| Crystal | Space group | System | Method | Result | observed |
|---|---|---|---|---|---|
| TaRhFe | P63/mmc | - | MS-PBEl | volume 14 A^3/atom | - |
| monoclinic HfZrSnS6 | #8 | - | SevenNet-l3i5+D3(BJ) (machine-learned potential) | volume 22 A^3/atom | - |
| orthorhombic In2Ga2NSb3 | #25 | - | r2SCAN | maximum zone-centre vibrational frequency of the computational cell 496.6 cm-1 | - |
| orthorhombic ordered In0.5Ga0.5P0.5Sb0.5 | #25 | - | r2SCAN | unit cell dimension a 4.206 angstrom; b-axis length 4.266 angstrom; c lattice constant 6.057 angstrom; ρ 5.153 g cm⁻³; average distance from each atom to its closest neighbor 2.530 angstrom; shortest Ga nearest-neighbour distance 2.456 angstrom | - |
| cubic Y2ZnAl | #225 | - | SCAN | near-Fermi-level density of states (DOS, window half-width ≈ 0.2 eV) 0.561 states/eV per atom; average vF 4.253 10⁵ m/s | - |
| tetragonal GaAl2BN4 | #82 | under 6 GPa pressure | HSE06+BSE | BSE refractive index at 589 nm 2.256 | - |
| layered perovskite K2SrTa2O7 | - | - | PET-OMAD-S (machine-learned potential) | volume 14 A^3/atom | volume 14.42 Å³/atom (diffraction) |
| orthorhombic Li2MgCl4 | #65 | - | PBEsol | mean high-frequency relative permittivity 2.955; directionally averaged long-wavelength refractive index 1.719 | - |